DFT results

compound & symmetry & case & method & bulk modulus [GPa] & experiment \\
\hline
SnAgMg & F-43m & - & PBEsol & 65 & - \\
Au (gold) & Fm-3m & - & PBEsol & 175 & bulk modulus = 167 GPa \\
SnTe & R3m & - & PBEsol & 47 & SnTe (cubic, Fm-3m): bulk modulus = 43.5 GPa (300 K) \\
PtAgW2 & Pmm2 & - & r²SCAN & 261 & - \\
Heusler GaNi2Hf & - & - & LDA & 196 & - \\
Ti3ScN4 & Pm-3m & - & PET-OMAD-S (machine-learned potential) & 244 & - \\
GaAlN2 & P4/mmm & - & PBEsol & 249 & - \\
BeSO4 & I-4 & +2.4% biaxial strain in the (001) plane & PBEsol & 29 & - \\
NbZrCN & P3m1 & - & SevenNet-l3i5 (machine-learned potential) & 280 & - \\
B1 zirconium mononitride & - & at 2.5 GPa & PET-OMAD-S (machine-learned potential) & 254 & ZrN (Fm-3m) at ambient pressure: bulk modulus = 216 GPa (single crystal, from measured single-crystal elastic constants) \\
ZnCu2Li & Fm-3m & - & PET-OMAD-S (machine-learned potential) & 92 & - \\
NbZrHf2N4 & I-4m2 & - & SevenNet-l3i5 (machine-learned potential) & 272 & - \\